LiZr3N4 (#221) by DFT (r2SCAN) -> pressure derivative of the highest zone-centre vibrational frequency 3.14 cm⁻¹ per GPa, Grüneisen parameter γ of the highest Γ-point mode 1.35, minimum Grüneisen parameter of zone-center modes above 50 cm⁻¹ 1.10, bulk modulus K under hydrostatic loading 240 GPa, maximum zone-center phonon frequency without the nonanalytic correction 556 cm^-1
ZrO2 (#137) by DFT (r2SCAN) -> pressure derivative of the highest zone-centre vibrational frequency 5.03 cm⁻¹ per GPa, Grüneisen parameter γ of the highest Γ-point mode 1.42, Raman pressure coefficient ∂ω/∂p (highest-frequency Raman line) 3.35 cm⁻¹ per GPa, minimum Grüneisen parameter of zone-center modes above 50 cm⁻¹ -1.67, bulk modulus K under hydrostatic loading 182 GPa, maximum zone-center phonon frequency without the nonanalytic correction 647 cm^-1 [experiment: highest zone-centre phonon 648 cm⁻¹ (tetragonal, powder, Raman spectroscopy)]
Li2RhIn (#216) by DFT (r2SCAN) -> pressure derivative of the highest zone-centre vibrational frequency 6.05 cm⁻¹ per GPa, Grüneisen parameter γ of the highest Γ-point mode 1.22, Raman pressure coefficient ∂ω/∂p (highest-frequency Raman line) 6.05 cm⁻¹ per GPa, minimum Grüneisen parameter of zone-center modes above 50 cm⁻¹ 1.22, bulk modulus K under hydrostatic loading 78 GPa
BaSn(BO3)2 (#149) by DFT (r2SCAN) -> pressure derivative of the highest zone-centre vibrational frequency 6.76 cm⁻¹ per GPa, Grüneisen parameter γ of the highest Γ-point mode 0.60, pressure coefficient of the highest-frequency Raman-active mode 6.76 cm⁻¹ per GPa, minimum Grüneisen parameter of zone-center modes above 50 cm⁻¹ -1.21, bulk modulus K under hydrostatic loading 109 GPa, maximum zone-center phonon frequency without the nonanalytic correction 1233 cm^-1
half-Heusler MgNiSb by DFT (r2SCAN) -> pressure derivative of the highest zone-centre vibrational frequency 5.02 cm⁻¹ per GPa, Grüneisen parameter γ of the highest Γ-point mode 1.82, Raman pressure coefficient ∂ω/∂p (highest-frequency Raman line) 5.02 cm⁻¹ per GPa, minimum Grüneisen parameter of zone-center modes above 50 cm⁻¹ 1.82, bulk modulus K under hydrostatic loading 93 GPa, maximum zone-center phonon frequency without the nonanalytic correction 255 cm^-1
cubic KTaO3 by DFT (r2SCAN) -> pressure derivative of the highest zone-centre vibrational frequency 5.97 cm⁻¹ per GPa, Grüneisen parameter γ of the highest Γ-point mode 2.36, minimum Grüneisen parameter of zone-center modes above 50 cm⁻¹ -0.88, bulk modulus K under hydrostatic loading 209 GPa, maximum zone-center phonon frequency without the nonanalytic correction 530 cm^-1 [experiment: highest zone-centre phonon 838 cm⁻¹ (cubic perovskite, 295 K, infrared reflectance)]
dolomite-type BaTi(BO3)2 by DFT (r2SCAN) -> pressure derivative of the highest zone-centre vibrational frequency 7.25 cm⁻¹ per GPa, Grüneisen parameter γ of the highest Γ-point mode 0.51, Raman pressure coefficient ∂ω/∂p (highest-frequency Raman line) 7.25 cm⁻¹ per GPa, minimum Grüneisen parameter of zone-center modes above 50 cm⁻¹ -2.51, bulk modulus K under hydrostatic loading 86 GPa, maximum zone-center phonon frequency without the nonanalytic correction 1233 cm^-1
La4PtZn (Pmn21) by DFT (r2SCAN) -> pressure derivative of the highest zone-centre vibrational frequency 4.65 cm⁻¹ per GPa, Grüneisen parameter γ of the highest Γ-point mode 1.37, Raman pressure coefficient ∂ω/∂p (highest-frequency Raman line) 4.65 cm⁻¹ per GPa, minimum Grüneisen parameter of zone-center modes above 50 cm⁻¹ -0.79, bulk modulus K under hydrostatic loading 42 GPa, maximum zone-center phonon frequency without the nonanalytic correction 142 cm^-1
LiTlCdO3 (#12) by DFT (r2SCAN) -> pressure derivative of the highest zone-centre vibrational frequency 6.16 cm⁻¹ per GPa, Grüneisen parameter γ of the highest Γ-point mode 1.39, Raman pressure coefficient ∂ω/∂p (highest-frequency Raman line) 6.16 cm⁻¹ per GPa, minimum Grüneisen parameter of zone-center modes above 50 cm⁻¹ 0.50, bulk modulus K under hydrostatic loading 107 GPa, maximum zone-center phonon frequency without the nonanalytic correction 473 cm^-1
zircon-type TaBO4 by DFT (r2SCAN) -> pressure derivative of the highest zone-centre vibrational frequency 4.46 cm⁻¹ per GPa, Grüneisen parameter γ of the highest Γ-point mode 1.31, Raman pressure coefficient ∂ω/∂p (highest-frequency Raman line) 4.46 cm⁻¹ per GPa, minimum Grüneisen parameter of zone-center modes above 50 cm⁻¹ -4.49, bulk modulus K under hydrostatic loading 295 GPa, maximum zone-center phonon frequency without the nonanalytic correction 1004 cm^-1
Hf2ZrGeO8 (#121) by DFT (r2SCAN) -> pressure derivative of the highest zone-centre vibrational frequency 3.20 cm⁻¹ per GPa, Grüneisen parameter γ of the highest Γ-point mode 0.92, Raman pressure coefficient ∂ω/∂p (highest-frequency Raman line) 3.20 cm⁻¹ per GPa, minimum Grüneisen parameter of zone-center modes above 50 cm⁻¹ 0.40, bulk modulus K under hydrostatic loading 222 GPa, maximum zone-center phonon frequency without the nonanalytic correction 768 cm^-1
ordered LiBeAs0.5P0.5 (#129) by DFT (r2SCAN) -> pressure derivative of the highest zone-centre vibrational frequency 6.97 cm⁻¹ per GPa, Grüneisen parameter γ of the highest Γ-point mode 0.67, Raman pressure coefficient ∂ω/∂p (highest-frequency Raman line) 9.62 cm⁻¹ per GPa, minimum Grüneisen parameter of zone-center modes above 50 cm⁻¹ 0.62, bulk modulus K under hydrostatic loading 60 GPa, maximum zone-center phonon frequency without the nonanalytic correction 620 cm^-1
Th3P4-type La3Te4 by DFT (r2SCAN) -> pressure derivative of the highest zone-centre vibrational frequency 3.76 cm⁻¹ per GPa, Grüneisen parameter γ of the highest Γ-point mode 1.59, Raman pressure coefficient ∂ω/∂p (highest-frequency Raman line) 3.76 cm⁻¹ per GPa, minimum Grüneisen parameter of zone-center modes above 50 cm⁻¹ 0.72, bulk modulus K under hydrostatic loading 53 GPa, maximum zone-center phonon frequency without the nonanalytic correction 124 cm^-1
Ca2AcHF6 (Imm2) by DFT (r2SCAN) -> pressure derivative of the highest zone-centre vibrational frequency 12.91 cm⁻¹ per GPa, Grüneisen parameter γ of the highest Γ-point mode 1.18, pressure coefficient of the highest-frequency Raman-active mode 12.91 cm⁻¹ per GPa, minimum Grüneisen parameter of zone-center modes above 50 cm⁻¹ 1.08, bulk modulus K under hydrostatic loading 94 GPa, maximum zone-center phonon frequency without the nonanalytic correction 1033 cm^-1
Ca4BiAsI2 (#166) by r2SCAN+rVV10 -> pressure derivative of the highest zone-centre vibrational frequency 6.05 cm⁻¹ per GPa, Grüneisen parameter γ of the highest Γ-point mode 0.84, Raman pressure coefficient ∂ω/∂p (highest-frequency Raman line) 6.05 cm⁻¹ per GPa, minimum Grüneisen parameter of zone-center modes above 50 cm⁻¹ 0.84, bulk modulus K under hydrostatic loading 31 GPa
rhombohedral LaGaO3 (#167) by DFT (r2SCAN) -> pressure derivative of the highest zone-centre vibrational frequency 6.77 cm⁻¹ per GPa, Grüneisen parameter γ of the highest Γ-point mode 1.77, Raman pressure coefficient ∂ω/∂p (highest-frequency Raman line) 2.29 cm⁻¹ per GPa, minimum Grüneisen parameter of zone-center modes above 50 cm⁻¹ -0.08, bulk modulus K under hydrostatic loading 187 GPa, maximum zone-center phonon frequency without the nonanalytic correction 719 cm^-1